DFT results

Crystal & Space group & Case & Method & Remark & Result & experiment \\
\hline
rhombohedral NiCr2GeO6 & R3, No. 146 & - & r2SCAN & - & heat of formation -1.99 eV per atom & - \\
monoclinic IrPtSnSiSb & P21/c, No. 14 & - & r2SCAN+rVV10 & - & atomic volume 19.6 Å^3/atom & - \\
triclinic Fe3CrMo2O12 & P-1, No. 2 & - & r2SCAN+U & - & compression modulus 118 GPa & - \\
hexagonal FeAlRh2O6 & P-6m2, No. 187 & - & r2SCAN+U & - & volumetric mass density 6.17 g/cm³; energy above the lowest-energy combination of other phases 50 meV per atom & - \\
orthorhombic BaAg4O3 & Ibam, No. 72 & - & r2SCAN & - & volumetric mass density 7.04 g/cm³; energy above the lowest-energy combination of other phases 31 meV per atom; cohesive energy (E_coh) 3.60 eV per atom & - \\
monoclinic Co2Sb2Se5 & P21/m, No. 11 & - & r2SCAN+rVV10 & - & heat of formation -0.23 eV per atom & - \\
CrB & Cmcm & - & r2SCAN & - & compression modulus 284 GPa & bulk modulus = 269 GPa (powder, X-ray diffraction under hydrostatic compression) \\
Lu2ZrO5 & P-1 & - & r2SCAN & - & heat of formation -3.78 eV per atom & - \\
Cr3Zn & Pm-3n & double counting: fixed, bands: pbesol, kelvin: 600 & PBEsol+DMFT at 600 K with a fixed double counting, paramagnetic & - & gap in the paramagnetic DMFT spectral function 0.0 eV; DMFT mass renormalization 2.14; Sommerfeld constant per formula unit calculated within DMFT 15.3 mJ/(mol K²); long-time local moment from DMFT 1.13 μB; instantaneous local moment (DFT+DMFT) 2.51 μB & - \\
rhombohedral AlZrMoS5 & R3m, No. 160 & - & r2SCAN+rVV10 & the magnetic order is undecided & magnetization M 0.02 μB/atom & - \\
HfMo2Mn & P4mm & - & r2SCAN & - & magnetization M 0.00 μB/atom & - \\
trigonal ZnTaN2 & P3m1, No. 156 & - & r2SCAN & - & magnetization M 0.00 μB/atom & - \\
Fe3CuAl2 & Amm2 & - & PBEsol & - & magnetization M 0.90 μB/atom & - \\
Gd3Nb4O3 & Pm & - & r2SCAN & the magnetic order is undecided & magnetization M 0.38 μB/atom & - \\
NaLi3Hf2S6 & C2/m & no spin & r2SCAN & - & atomic volume 20.3 Å^3/atom & - \\
cubic NaFe3O5 & F23, No. 196 & - & r2SCAN+U & - & shear modulus μ 23 GPa; elastic modulus 58 GPa & - \\
monoclinic Ga2TeF4 & Pc, No. 7 & - & r2SCAN+rVV10 & - & volumetric mass density 4.95 g/cm³; energy above the lowest-energy combination of other phases 45 meV per atom & - \\
rhombohedral Ag2MnV3S8 & R3m, No. 160 & - & r2SCAN+rVV10 & - & max. atomic moment 3.45 μB; μ_0M_s 0.36 T; unsigned degree of spin polarisation at EF 97 %; energy change from FM to the most stable non-FM ordering 30 meV per magnetic atom & - \\
monoclinic Ag2Ge2RuS5 & P21/c, No. 14 & - & r2SCAN+rVV10 & - & atomic volume 19.8 Å^3/atom & - \\
orthorhombic LiBO2 & Pca21, No. 29 & - & r2SCAN & - & theoretical Eg (direct) 9.11 eV & LiBO2 (P21/c): optical gap = 7.56 eV (vacuum-UV transmission cutoff) \\
monoclinic AuSb4P5 & P21, No. 4 & - & r2SCAN+rVV10 & - & magnetization M 0.00 μB/atom & - \\
hexagonal YZr2Te3 & P-62m, No. 189 & - & r2SCAN+rVV10 & - & heat of formation -1.18 eV per atom & - \\
tetragonal MnCoAl2 & I4/mmm, No. 139 & - & r2SCAN & - & volumetric mass density 5.55 g/cm³; energy above the lowest-energy combination of other phases 80 meV per atom; cohesive energy (E_coh) 4.14 eV per atom; DOS(EF) 0.40 per eV per atom & - \\
Zn6TcO8 & Fm-3m & - & r2SCAN & - & atomic volume 10.5 Å^3/atom & - \\